{"compound": "cubic ZrSc3N4", "space_group": "Pm-3m", "system": "v(Sc)^{0}, 32 atoms per supercell, pure elements as reference", "method": "r²SCAN", "defect formation energy [eV]": 5.8}
{"compound": "Pt3Ni5", "space_group": "C2/m", "method": "r²SCAN", "density of states within about 0.4 eV of the Fermi level [states/eV per atom]": 0.903, "spin polarisation near the Fermi level [%]": -55.95, "largest spin moment on one atom [μB]": 0.988}
{"compound": "LaFe2PN", "space_group": "Cmcm", "method": "SCAN", "density of states within about 0.4 eV of the Fermi level [states/eV per atom]": 0.753}
{"compound": "Fe3CuSb4Te4", "space_group": "Pm", "method": "HISS", "remark": "not the ground state", "net moment [μB/atom]": 0.8}
{"compound": "tetragonal titanium disulphide (TiS2)", "space_group": "I4/m", "system": "v(Ti)^{0}, S-rich limit, 36-atom supercell", "method": "r²SCAN", "defect formation energy [eV]": 2.0}
{"compound": "monoclinic Nb2Mo2C3", "space_group": "C2/m", "system": "Ti(Nb), on 1 of 8 sublattice sites", "method": "r²SCAN", "substitution energy [eV]": -0.9}
{"compound": "rhombohedral ditin trisulfide (Sn2S3)", "space_group": "R-3", "lab value": "Sn2S3 (Pnma): volume = 23.34 Å³/atom (diffraction)", "method": "LDA", "volume [Å³/atom]": 24}
{"compound": "trigonal RbKAg2Te2", "space_group": "P-3m1", "system": "Co(Ag), on 1 of 8 sublattice sites", "method": "r2SCAN+rVV10", "substitution energy [eV]": 1.2}
{"compound": "SrMnRhGe2", "system": "(100) film, about 8 Å thick, with Ti for the outermost Mn", "method": "HSE", "density of states within about 0.2 eV of the Fermi level [states/eV per atom]": 0.357, "spin polarisation near the Fermi level [%]": 15.03, "largest spin moment on one atom [μB]": 3.982}
{"compound": "monoclinic PbSnSSe", "space_group": "Pm", "system": "freestanding sheet, layer count 1", "method": "HSE", "theoretical smallest direct gap [eV]": 1.637}
{"compound": "hexagonal Hf3Ir2CuAl3", "space_group": "P-62m", "system": "(10-10)-oriented surface, 12.4 Å slab", "method": "v2-sregTM", "work function [eV]": 4.2}
{"compound": "rhombohedral Ag5Sn", "space_group": "R32", "system": "Cu(Ag) (next to 10 Ag and 2 Sn), on 1 of 20 sublattice sites", "method": "N12", "remark": "doubtful: it includes the strain energy of another functional's geometry", "substitution energy [eV]": 0.3}
{"compound": "La2CoCuO6", "space_group": "R-3", "system": "(11-20) surface, 8.2 Å film", "method": "GGA-PBEsol", "work function [eV]": 5.3}
{"compound": "orthorhombic TiTaIr2Co4", "space_group": "Pmm2", "system": "Ir(Ti)^{0}, calculated in a cell of 32 atoms", "method": "GGA-PBEsol", "mean outward shift of the defect site's first shell of neighbours [Å]": -0.026, "largest shift of a host atom [Å]": 0.056}
{"compound": "ecandrewsite (zinc metatitanate)", "system": "Na(Ti), on 1 of 8 sublattice sites", "lab value": "undoped ZnTiO3 (R-3): band gap = 3.06 eV", "method": "PBE0", "theoretical widest gap near the Fermi level [eV]": 2.538, "theoretical gap between filled and empty levels [eV]": 2.238, "net spin moment of the cell [μB]": 3, "largest spin moment on one atom [μB]": 0.573}
{"compound": "tetragonal Cs2AgCuBr6", "space_group": "I4/mmm", "method": "PET-OMat-S (machine-learned potential)", "elastic constant C44 [GPa]": 4.66, "Poisson's ratio (Hill average)": 0.284}
{"compound": "Zr9Si15Ge2C22", "space_group": "P3", "system": "close pair", "method": "r²SCAN", "remark": "doubtful", "net spin moment of the cell [μB]": 0.000}
{"compound": "tetragonal Sc2RuBi", "space_group": "P4/mmm", "system": "Zr(Sc), on 1 of 16 sublattice sites", "method": "GGA-PBEsol", "density of states within about 0.4 eV of the Fermi level [states/eV per atom]": 0.444}
{"compound": "rhombohedral BaHf4S8", "space_group": "R-3m", "system": "O(S) (site 2 of 2), on 1 of 16 sublattice sites", "method": "optPBE-vdW", "density of states within about 0.4 eV of the Fermi level [states/eV per atom]": 0.348}
{"compound": "orthorhombic Si4C3Ge", "space_group": "Pmn21", "system": "(1 0 0)-oriented surface, 8.0 Å slab", "method": "LDA", "remark": "doubtful: it includes the strain energy of another functional's geometry", "surface energy [J/m2]": 1.6}
{"compound": "lapieite (CuNiSbS3)", "system": "(0 1 0)-oriented surface, 11.1 Å slab", "method": "optB86b-vdW", "remark": "doubtful: it includes the strain energy of another functional's geometry", "surface energy [J/m2]": 0.8}
{"compound": "cubic Ca2Rh", "space_group": "Fm-3m", "system": "(1 1 1)-oriented surface, 7.9 Å slab", "method": "optB86b-vdW", "density of states within about 0.2 eV of the Fermi level [states/eV per atom]": 0.810}
{"compound": "monoclinic Ti3VC3N", "space_group": "Cm", "method": "GAM", "density of states within about 0.4 eV of the Fermi level [states/eV per atom]": 0.353}
{"compound": "hexagonal Ru2B3", "space_group": "P63/mmc", "system": "Fe(Ru), on 1 of 16 sublattice sites", "method": "r²SCAN", "substitution energy [eV]": 1.0}
{"compound": "tetragonal CaFeNiAs2", "space_group": "I-4m2", "system": "(1 0 0)-oriented surface, 7.9 Å slab", "method": "LDA", "remark": "not the ground state", "net moment [μB/atom]": 0.3}
{"compound": "orthorhombic GaAlS3", "space_group": "Pnma", "method": "GGA-PBEsol", "transverse speed of sound in a polycrystal [km/s]": 2.787, "elastic Debye temperature [K]": 336.8}
{"compound": "3R-tantalum(IV) selenide", "lab value": "band gap = 0 eV (a metal, no gap)", "method": "HSE06+D3(BJ)", "theoretical band gap [eV]": 0.0}
{"compound": "cubic Ti6Ga2C", "space_group": "Fm-3m", "system": "(1 1 1)-oriented surface, 4.7 Å slab", "method": "r²SCAN", "remark": "doubtful", "work function [eV]": 4.1}
{"compound": "rhombohedral Hf2GeSb", "space_group": "R3m", "system": "Ga(Sb), on 1 of 13 sublattice sites", "method": "TM", "density of states within about 0.4 eV of the Fermi level [states/eV per atom]": 0.547}
{"compound": "cubic ytterbium dialuminide (YbAl2)", "space_group": "Fd-3m", "system": "Si(Al), on 1 of 16 sublattice sites", "method": "r2SCAN+rVV10", "remark": "doubtful", "density of states within about 0.4 eV of the Fermi level [states/eV per atom]": 3.033}
{"compound": "tetragonal TiNb4C4", "space_group": "I4/m", "system": "B(C), on 1 of 16 sublattice sites", "method": "r2SCAN+D3(BJ)-ATM", "substitution energy [eV]": 0.3}
{"compound": "TiVSn2S8", "space_group": "P2/m", "system": "sheet, 2 layers", "method": "rVV10", "net moment [μB/atom]": 0.0}